| Formula | Symmetry | Case | lab value | Method | Result |
|---|---|---|---|---|---|
| In2Cd3Te6 | No. 146 | - | - | r2SCAN+rVV10 | density 5.70 g/cm^3; energy above the lowest-energy combination of other phases 20 meV per atom; E_coh per atom 2.68 eV/atom |
| BeMgSe2 | No. 122 | - | - | HSE06 | calculated smallest valence-to-conduction band separation at the same k-point 3.65 eV; calculated band gap in the presence of spin-orbit coupling 3.52 eV; density 3.72 g/cm^3; energy above the lowest-energy combination of other phases 45 meV per atom |
| brannerite-type zinc metavanadate | - | - | - | r2SCAN (on a learned potential's structures, which DFT didn't relax again where its forces were small, with any size correction from that potential's own relaxations) | lowest energy barrier for long-range migration of interstitial H 0.458 eV |
| Cr16Hf15Si16 | No. 8 | spin polarization neglected | - | r2SCAN | formation energy per atom -0.46 eV/atom |
| Zr3GaC2 | P63/mmc | dilute W solute | - | PBEsol | solution energy of W on the Zr site -0.02 eV; Zr-site substitutional solution enthalpy of W at solute saturation -0.02 eV; ΔV per W-for-Zr substitution -9.0 Å^3 |
| Al2Ta3N | No. 213 | (310) surface | - | r2SCAN | surface energy per unit area 2.46 J m-2 |
| K4GeSe4 | No. 4 | - | K4GeSe4 (cubic): band gap 2.46 eV | r2SCAN+rVV10 | calculated band-gap energy 2.22 eV |
| Be8PtGe7As16 | No. 82 | (100) surface | - | r2SCAN | surface energy per unit area 0.90 J m-2 |
| AuMg3 | No. 165 | - | volume 19.73 Å³/atom (diffraction) | r2SCAN | mean atomic volume 19.9 Å3/atom |
| SnHgAg2Te2S2 | No. 5 | - | - | r2SCAN+rVV10 | density 6.29 g/cm^3; energy above the lowest-energy combination of other phases 60 meV per atom; E_coh per atom 2.92 eV/atom |
| kesterite-type copper magnesium tin selenide | - | - | - | r2SCAN+rVV10 | minimum eigenvalue of the hole effective-mass tensor 0.89 mₑ; effective hole mass mh* along the direction of largest mass 0.89 mₑ; splitting between the spin-up and spin-down valence band maxima 0.00 eV; energy separation between the highest and second-highest valence bands at the VBM k-point 0.03 eV |
| ZrHf4C4 | No. 12 | - | - | r2SCAN | calculated band-gap energy 0.00 eV |
| Ga2Be3Nb3 | No. 63 | (001) surface | - | r2SCAN | work function Φ 4.75 eV |
| Al5Cu24 | No. 217 | - | - | r2SCAN | shear modulus G 33 GPa; modulus of elasticity 91 GPa |
| tetragonal tungsten disilicide | No. 139 | dilute Mo dopant | - | r2SCAN | solution energy of Mo relative to its pure element -1.42 eV; solution enthalpy ΔH_sol of Mo at the solid solubility limit 0.00 eV; Mo impurity relaxation volume Ω_rel 0.0 Å^3 |
| Ga3Ag6Mg2 | No. 2 | (001) surface | - | r2SCAN | work function Φ 4.34 eV |